{"formula": "monoclinic HfPbGeSiO8", "sg": "P2", "xc": "MACE-MPA-0 (machine-learned potential)", "VRH shear modulus G [GPa]": 82.73, "Hill-averaged Young's modulus [GPa]": 216.1}
{"formula": "zincblende MgTe", "xc": "SevenNet-0 (machine-learned potential)", "VRH shear modulus G [GPa]": 11.94, "Hill-averaged Young's modulus [GPa]": 32.18, "elastic constant C11 [GPa]": 45.76, "elastic constant C12 [GPa]": 30.02, "elastic constant C44 [GPa]": 15.78, "Poisson's ratio from the Hill-averaged bulk and shear moduli": 0.348}
{"formula": "tetragonal ordered Hf0.2Zr0.8S2", "sg": "I4/m", "xc": "SevenNet-0 (machine-learned potential)", "VRH shear modulus G [GPa]": 27.45, "Hill-averaged Young's modulus [GPa]": 76.87, "elastic constant C11 [GPa]": 188.8, "elastic constant C12 [GPa]": 105.5, "elastic constant C13 [GPa]": 91.17, "elastic constant C33 [GPa]": 203.7}
{"formula": "Co2AlNi", "sg": "Pmmm", "xc": "EAM (force field)", "VRH shear modulus G [GPa]": 39.77, "Hill-averaged Young's modulus [GPa]": 106.3, "Poisson's ratio from the Hill-averaged bulk and shear moduli": 0.336, "longitudinal sound speed in the polycrystalline material [km s⁻¹]": 4.835, "aggregate shear-wave velocity V_S [km s⁻¹]": 2.404, "Θ_D (elastic) [K]": 348.1}
{"formula": "zinc-blende AlP", "sg": "F-43m", "xc": "GFN1-xTB (tight binding)", "VRH shear modulus G [GPa]": 38.02, "Hill-averaged Young's modulus [GPa]": 96.62, "elastic constant C11 [GPa]": 103.5, "elastic constant C12 [GPa]": 53.51, "elastic constant C44 [GPa]": 50.39, "Poisson's ratio from the Hill-averaged bulk and shear moduli": 0.271}
{"formula": "tetragonal RuCoNiSi6", "sg": "I4mm", "xc": "SevenNet-0 (machine-learned potential)", "VRH shear modulus G [GPa]": 13.70, "Hill-averaged Young's modulus [GPa]": 39.91, "elastic constant C11 [GPa]": 168.2, "elastic constant C12 [GPa]": 138.1, "elastic constant C13 [GPa]": 152.4, "elastic constant C33 [GPa]": 185.6}
{"formula": "Ni2GeSi", "sg": "P21/c", "xc": "MACE-MPA-0 (machine-learned potential)", "VRH shear modulus G [GPa]": 63.47, "Hill-averaged Young's modulus [GPa]": 166.6, "Poisson's ratio from the Hill-averaged bulk and shear moduli": 0.312, "longitudinal sound speed in the polycrystalline material [km s⁻¹]": 5.752, "aggregate shear-wave velocity V_S [km s⁻¹]": 3.006, "Θ_D (elastic) [K]": 427.0}
{"formula": "trigonal In3GaSe3S", "sg": "P3m1", "xc": "SevenNet-l3i5+D3(BJ) (machine-learned potential)", "VRH shear modulus G [GPa]": 11.86, "Hill-averaged Young's modulus [GPa]": 31.35, "elastic constant C11 [GPa]": 65.31, "elastic constant C12 [GPa]": 32.79, "elastic constant C13 [GPa]": 11.60, "elastic constant C33 [GPa]": 39.15}
{"formula": "B1 InN", "xc": "WC", "VRH shear modulus G [GPa]": 104.4, "Hill-averaged Young's modulus [GPa]": 259.9, "elastic constant C11 [GPa]": 273.4, "elastic constant C12 [GPa]": 117.8, "elastic constant C44 [GPa]": 127.2}
{"formula": "trigonal MgAg", "sg": "P3m1", "xc": "SevenNet-0 (machine-learned potential)", "VRH shear modulus G [GPa]": 17.43, "Hill-averaged Young's modulus [GPa]": 47.34, "elastic constant C11 [GPa]": 73.48, "elastic constant C12 [GPa]": 47.47, "elastic constant C13 [GPa]": 40.90, "elastic constant C33 [GPa]": 97.28}
{"formula": "InAlPSb", "sg": "Pmm2", "xc": "GGA-PBE", "VRH shear modulus G [GPa]": 29.16, "Hill-averaged Young's modulus [GPa]": 74.07}
{"formula": "Ti2N2ClBr", "sg": "Pmm2", "xc": "DFT-LDA", "VRH shear modulus G [GPa]": 43.75, "Hill-averaged Young's modulus [GPa]": 106.9, "Poisson's ratio from the Hill-averaged bulk and shear moduli": 0.221}
{"formula": "GeSnO4", "sg": "Cmmm", "xc": "MACE-MPA-0 (machine-learned potential)", "VRH shear modulus G [GPa]": 103.2, "Hill-averaged Young's modulus [GPa]": 262.2, "Poisson's ratio from the Hill-averaged bulk and shear moduli": 0.270, "longitudinal sound speed in the polycrystalline material [km s⁻¹]": 7.182, "aggregate shear-wave velocity V_S [km s⁻¹]": 4.032, "Θ_D (elastic) [K]": 598.3}
{"formula": "CaCd2ZnO4", "sg": "P3m1", "xc": "MACE-MPA-0 (machine-learned potential)", "VRH shear modulus G [GPa]": 20.28, "Hill-averaged Young's modulus [GPa]": 56.55, "elastic constant C11 [GPa]": 122.4, "elastic constant C12 [GPa]": 80.25, "elastic constant C13 [GPa]": 74.80, "elastic constant C33 [GPa]": 104.4}
{"formula": "CoFe3B4", "sg": "Pm", "xc": "MACE-MPA-0 (machine-learned potential)", "VRH shear modulus G [GPa]": 157.8, "Hill-averaged Young's modulus [GPa]": 392.8, "Poisson's ratio from the Hill-averaged bulk and shear moduli": 0.244, "longitudinal sound speed in the polycrystalline material [km s⁻¹]": 8.040, "aggregate shear-wave velocity V_S [km s⁻¹]": 4.677, "Θ_D (elastic) [K]": 780.4}
{"formula": "tetragonal In3PSb2", "sg": "I-4m2", "xc": "SevenNet-0 (machine-learned potential)", "VRH shear modulus G [GPa]": 12.59, "Hill-averaged Young's modulus [GPa]": 34.16, "elastic constant C11 [GPa]": 54.99, "elastic constant C12 [GPa]": 29.38, "elastic constant C13 [GPa]": 33.59, "elastic constant C33 [GPa]": 55.76}
{"formula": "hexagonal BN", "case": "at 2 GPa", "xc": "rev-vdW-DF2", "VRH shear modulus G [GPa]": 100.5, "Hill-averaged Young's modulus [GPa]": 248.3, "elastic constant C11 [GPa]": 931.3, "elastic constant C12 [GPa]": 217.1, "elastic constant C13 [GPa]": -2.01, "expt.": "BN (cubic, F-43m) at ambient pressure: shear modulus 409 GPa; BN (hexagonal layered, P63/mmc) at ambient pressure: C11 811 GPa (inelastic x-ray scattering); BN (hexagonal, P63/mmc) at ambient pressure: Young's modulus 33.8 GPa (ceramic, 298 K, hot-pressed, perpendicular to pressing direction), C12 150 GPa (pyrolytic)"}
{"formula": "monoclinic BaSrBi2Sb2", "sg": "Cm", "xc": "PET-OMAD-S (machine-learned potential)", "VRH shear modulus G [GPa]": 13.01, "Hill-averaged Young's modulus [GPa]": 34.17}
{"formula": "tetragonal ordered W0.5Mo0.5O3", "sg": "P4/nmm", "xc": "PET-MAD-S 1.6 (machine-learned potential)", "VRH shear modulus G [GPa]": 77.00, "Hill-averaged Young's modulus [GPa]": 189.2, "elastic constant C11 [GPa]": 290.9, "elastic constant C12 [GPa]": 146.8, "elastic constant C13 [GPa]": 60.16, "elastic constant C33 [GPa]": 106.7}
{"formula": "tetragonal LiZnPS4", "sg": "I-4", "case": "at 0.5 GPa", "xc": "MACE-MPA-0+D3(BJ) (machine-learned potential)", "VRH shear modulus G [GPa]": 15.55, "Hill-averaged Young's modulus [GPa]": 41.59, "elastic constant C11 [GPa]": 66.78, "elastic constant C12 [GPa]": 27.15, "elastic constant C13 [GPa]": 37.93, "elastic constant C33 [GPa]": 46.85}
{"formula": "wurtzite HgS", "case": "at the lattice parameters of CdS", "xc": "GGA-PBE", "remark": "doubtful", "VRH shear modulus G [GPa]": 13.52, "Hill-averaged Young's modulus [GPa]": 37.65, "elastic constant C11 [GPa]": 78.02, "elastic constant C12 [GPa]": 53.60, "elastic constant C13 [GPa]": 43.07, "elastic constant C33 [GPa]": 86.49}
{"formula": "LiCu7O4", "sg": "P2/m", "xc": "MACE-MPA-0+D3(BJ) (machine-learned potential)", "VRH shear modulus G [GPa]": 9.38, "Hill-averaged Young's modulus [GPa]": 27.39, "Poisson's ratio from the Hill-averaged bulk and shear moduli": 0.461, "longitudinal sound speed in the polycrystalline material [km s⁻¹]": 4.782, "aggregate shear-wave velocity V_S [km s⁻¹]": 1.289, "Θ_D (elastic) [K]": 188.0}
{"formula": "Pd2PSb2I", "sg": "P21", "xc": "PET-OMat-S (machine-learned potential)", "VRH shear modulus G [GPa]": 24.86, "Hill-averaged Young's modulus [GPa]": 67.42, "Poisson's ratio from the Hill-averaged bulk and shear moduli": 0.356, "longitudinal sound speed in the polycrystalline material [km s⁻¹]": 3.863, "aggregate shear-wave velocity V_S [km s⁻¹]": 1.826, "Θ_D (elastic) [K]": 215.7}
{"formula": "tetragonal In2AlP3", "sg": "I-4m2", "xc": "MACE-MPA-0 (machine-learned potential)", "VRH shear modulus G [GPa]": 35.19, "Hill-averaged Young's modulus [GPa]": 91.90, "elastic constant C11 [GPa]": 136.0, "elastic constant C12 [GPa]": 35.18, "elastic constant C13 [GPa]": 64.10, "elastic constant C33 [GPa]": 110.9}